Computed values

Q: What does DFT-r2SCAN give for GaVTa (Imma) (-0.5% (100) biaxial strain)?
A: The lowest optical phonon at the zone centre (negative if imaginary) is 114.9 cm⁻¹.

Task: estimate the DFT-PBEsol result for Mg2HgBeSe4 (R3m) (lattice fixed to that of BeHgMg2S4).
Answer: lowest optical phonon at the zone centre (negative if imaginary) -36.06 cm⁻¹

Q: What does DFT-PBEsol give for LiO8 (Cm)?
A: The lowest optical phonon at the zone centre (negative if imaginary) is -44.75 cm⁻¹.

Task: estimate the DFT-PBEsol result for GaAuCaBa (R3m).
Answer: lowest optical phonon at the zone centre (negative if imaginary) 64.36 cm⁻¹, resistivity from phonons at 300 K (in the basal plane) 48.80 μΩ cm, resistivity from phonons at 300 K (along c) 87.27 μΩ cm, electron-phonon coupling constant λ 0.375 and electrons' mean free path at 300 K 4.971 nm

Task: estimate the PET-OMAD-S (machine-learned potential) result for MgNaBN2 (I-4m2).
Answer: lowest optical phonon at the zone centre (negative if imaginary) 164.6 cm⁻¹, mean lattice thermal conductivity at 300 K 7.389 W/(m K), lattice thermal conductivity across the c axis at 300 K 8.910 W/(m K), lattice thermal conductivity along the c axis at 300 K 4.346 W/(m K) and mean lattice thermal conductivity at 300 K with a single isotope of each element 7.432 W/(m K)

Q: What does DFT-HSE06 give for Au2Nb (Immm)?
A: The lowest optical phonon at the zone centre (negative if imaginary) is 86.58 cm⁻¹.

Q: What does DFT-PBEsol give for ZnSn2HgTe4 (C2/m)?
A: The lowest optical phonon at the zone centre (negative if imaginary) is 45.82 cm⁻¹.

Q: What does DFT-PBEsol give for AlCoVLi (F-43m) (-1.2% (001) biaxial strain)?
A: The lowest optical phonon at the zone centre (negative if imaginary) is 243.4 cm⁻¹.

Task: estimate the DFT-r2SCAN result for Sn2Ca3O7 (Cmmm).
Answer: lowest optical phonon at the zone centre (negative if imaginary) -158.2 cm⁻¹, mean electronic relative permittivity 3.817 and long-wavelength refractive index (mean over directions) 1.954

Q: What does DFT-PBEsol give for As2TlO4F (C2/m)?
A: The lowest optical phonon at the zone centre (negative if imaginary) is -57.64 cm⁻¹, the mean electronic relative permittivity is 6.585 and the long-wavelength refractive index (mean over directions) is 2.566.

Q: What does DFT-r2SCAN give for MgIn2Se4 (I-42m)?
A: The lowest optical phonon at the zone centre (negative if imaginary) is 65.60 cm⁻¹, the mean lattice thermal conductivity at 300 K is 5.875 W/(m K), the lattice thermal conductivity across the c axis at 300 K is 6.458 W/(m K), the lattice thermal conductivity along the c axis at 300 K is 4.708 W/(m K) and the mean lattice thermal conductivity at 300 K with a single isotope of each element is 5.986 W/(m K).

Task: estimate the DFT-PBEsol result for TeO2 (tellurium(IV) oxide) (Fdd2) (remark: doubtful: it relaxed to a cell whose proportions differ from the given one's by over 8%).
Answer: lowest optical phonon at the zone centre (negative if imaginary) 139.4 cm⁻¹, mean electronic relative permittivity 5.141 and long-wavelength refractive index (mean over directions) 2.267
When TeO2 (P41212) is measured, the refractive index is 2.27 (at 633 nm). When TeO2 (alpha, tetragonal paratellurite, P41212) is measured, the electronic permittivity is 5.38 (single crystal, along c, 300 K, FT-IR reflectance).

Task: estimate the PET-MAD-S 1.6 (machine-learned potential) result for HfPtAuCu (I-4m2).
Answer: lowest optical phonon at the zone centre (negative if imaginary) 98.32 cm⁻¹

Task: estimate the DFT-r2SCAN result for KBe4As3 (P4/mmm).
Answer: lowest optical phonon at the zone centre (negative if imaginary) 85.39 cm⁻¹, mean lattice thermal conductivity at 300 K 6.245 W/(m K), lattice thermal conductivity across the c axis at 300 K 8.590 W/(m K), lattice thermal conductivity along the c axis at 300 K 1.554 W/(m K) and mean lattice thermal conductivity at 300 K with a single isotope of each element 6.278 W/(m K)

Q: What does DFT-r2SCAN give for GeTaSi2C3Sn (Cm)?
A: The lowest optical phonon at the zone centre (negative if imaginary) is 116.8 cm⁻¹.

Task: estimate the PET-MAD-S 1.6 (machine-learned potential) result for MoZnN2 (P63mc).
Answer: lowest optical phonon at the zone centre (negative if imaginary) 56.71 cm⁻¹